DFT results

revPBE run on Hg2TeS [R-3m] finished: calculated E_gap = 0.0 eV
PBE0@PBE run on orthorhombic MgCdZnO3 [Imm2, orthorhombic], -3% [100] uniaxial strain finished: calculated E_gap = 2.9 eV
DFT (PBE) run on trigonal RbLiCu2Te2 [P-3m1, trigonal] finished: calculated E_gap = 0.7 eV
WC run on orthorhombic Fe2PtPd [Cmmm, orthorhombic] finished: calculated E_gap = 0.0 eV
DFT (PBE) run on tetragonal HfZrN2 [P4/nmm, tetragonal] finished: calculated E_gap = 0.0 eV
mBJ run on rhombohedral Cs2O [R-3m, rhombohedral], -1.5% [1-100] uniaxial strain finished: calculated E_gap = 2.8 eV [experimental value: unstrained Cs2O (R-3m): band gap = 2.0 eV (approximate)]
PW91 run on SnGeSi6 [P-42m], +2.25% uniaxial strain along [110] (remark: doubtful: the gap is so narrow that the bands may be crossed or inverted) finished: calculated E_gap = 0.1 eV
DFT (LDA) run on trigonal Al4TeSeS2 [P3m1, trigonal], 6 GPa finished: calculated E_gap = 0.0 eV
HSE06@PBE run on cubic CaSO4 [F-43m, cubic], +1% [001] uniaxial strain finished: calculated E_gap = 6.7 eV
DFT (PBE) run on orthorhombic Co3IrSi8 [Cmmm, orthorhombic] finished: calculated E_gap = 0.0 eV
GW (G0W0 from PBE) run on 4H-SnS2 finished: calculated E_gap = 2.2 eV [experimental value: band gap = 2.22 eV (4-layer polytype, optical absorption)]
DFT (PBEsol) run on tetragonal Ca2Au2Pb [P4/mbm, tetragonal], +2% [110] uniaxial strain finished: calculated E_gap = 0.0 eV
DFT (r2SCAN) run on AuCd4 [Ccce] finished: calculated E_gap = 0.0 eV
GW (G0W0 from PBE) run on trigonal InAlN2 [P3m1, trigonal] finished: calculated E_gap = 1.7 eV [experimental value: Al0.5In0.5N (alloy, wurtzite, P63mc): optical gap = 2.56 eV (film, sputtered on sapphire, degenerate n-type 10^20-10^21 cm-3, Burstein-Moss shifted)]
GW (G0W0 from PBEsol) run on cubic PbFCl [F-43m, cubic] finished: calculated E_gap = 5.2 eV [experimental value: PbFCl (P4/nmm): band gap = 5.2 eV (single crystal, reflection spectroscopy)]
GLLB-SC run on trigonal GeSi3 [P3m1, trigonal] finished: calculated E_gap = 0.7 eV
DFT (PBE) run on trigonal TiHfS4 [P-3m1, trigonal] finished: calculated E_gap = 0.2 eV
DFT (PBE) run on MnFePt [P3m1] (remark: not the ground state) finished: calculated E_gap = 0.0 eV
DFT (LDA) run on In3GaSe4 [P3m1], +1% biaxial strain in the (0001) plane (remark: doubtful: the gap is so narrow that the bands may be crossed or inverted) finished: calculated E_gap = 0.0 eV
DFT (PBE) run on trigonal Ce2SnO6 [P-3m1, trigonal] finished: calculated E_gap = 1.6 eV
hybrid DFT (HSE06) run on Hf3TiO8 [C222] finished: calculated E_gap = 4.6 eV
GW (G0W0 from PBEsol) run on trigonal AlSc2N3 [P-3m1, trigonal] finished: calculated E_gap = 1.4 eV
PBEsol0 run on LN-type ZnTiO3, +1.5% [1-100] uniaxial strain finished: calculated E_gap = 5.2 eV [experimental value: unstrained ZnTiO3 (R-3): band gap = 3.1 eV]
HSE06@PBE run on trigonal NaAu3O2 [P-3m1, trigonal] finished: calculated E_gap = 2.2 eV